NiFe$_{2}$PdO$_{6}$ (space group R3) was studied in r2SCAN+U, where its incompressibility equals 210 GPa.
SrBiFeTiO$_{6}$ (space group Pc) was studied in r2SCAN, where its incompressibility equals 116 GPa.
Within r2SCAN, chromium(IV) oxide (CrO$_{2}$) (space group Pbcn) is found to have an incompressibility of 243 GPa. In the lab, CrO2 (P42/mnm) shows a bulk modulus of 235 GPa (powder, high-pressure X-ray diffraction).
Al$_{4}$Si$_{3}$O$_{12}$ (space group I4$_{1}$22) was studied in r2SCAN, where its incompressibility equals 215 GPa.